{"compound": "BaWAs3", "space_group": "C2/m", "system": "at 3 GPa", "method": "DFT (r2SCAN)", "change in volume [%]": -6.143}
{"compound": "Rb2CaCl2I2", "space_group": "I4/mmm", "system": "-1% biaxial strain in the (001) plane", "method": "DFT (PBEsol)", "calculated band gap [eV]": 4.14}
{"compound": "LaAlSe2", "space_group": "P21/m", "method": "DFT (PBEsol)", "volume [Å³/atom]": 23.4}
{"compound": "TiPdGe", "space_group": "P-62m", "method": "N12", "volume [Å³/atom]": 15.2, "measured": "volume = 15.52 Å³/atom (293 K, diffraction)"}
{"compound": "Pt2FePd5", "space_group": "I4/mmm", "method": "vdW-DF-cx", "calculated band gap [eV]": 0.00}
{"compound": "Zr3Bi2", "space_group": "R-3m", "system": "on the lattice of Ti3Bi2", "method": "hybrid DFT (HSE06)", "density of states within about 0.2 eV of the Fermi level [states/eV per atom]": 0.337}
{"compound": "Ga5AlP6", "space_group": "P31m", "method": "HSEsol", "calculated smallest direct gap [eV]": 2.225}
{"compound": "In2Al2P3Sb", "space_group": "Pmm2", "method": "hybrid DFT (HSE06)", "calculated smallest direct gap [eV]": 1.087}
{"compound": "RbLi2BiCl6", "space_group": "R-3", "method": "r²SCAN+D4", "hole mass (harmonic mean over directions) [m_e]": 3.725}
{"compound": "B2NP", "space_group": "P-4m2", "method": "LAK", "volume [Å³/atom]": 8.9}
{"compound": "Sr2ZnAsBi", "space_group": "P21/m", "method": "DFT (PBEsol)", "lowest optical phonon at the zone centre (negative if imaginary) [cm⁻¹]": 32.31}
{"compound": "Li3ScAs2", "space_group": "P-3m1", "method": "DFT (r2SCAN)", "lowest optical phonon at the zone centre (negative if imaginary) [cm⁻¹]": 135.1}
{"compound": "MgCdSi2Sb3P", "space_group": "P1", "method": "PET-OMat-S (machine-learned potential)", "transverse speed of sound in a polycrystal [km/s]": 2.304, "elastic Debye temperature [K]": 251.3}
{"compound": "Li4Al4SiGe3", "space_group": "P-43m", "method": "DFT (PBEsol)", "bulk modulus [GPa]": 62}
{"compound": "AuCu", "space_group": "I41/amd", "method": "DFT (r2SCAN)", "density of states within about 0.2 eV of the Fermi level [states/eV per atom]": 0.271, "mean Fermi velocity [10⁵ m/s]": 11.80}
{"compound": "Ca3MgO", "space_group": "Pm-3m", "method": "DFT (PBEsol)", "density [g/cm³]": 2.236, "mean distance to the nearest neighbour [Å]": 2.665, "lattice constant a [Å]": 4.922, "mean distance from the Ca site to its 2 nearest neighbours [Å]": 2.461}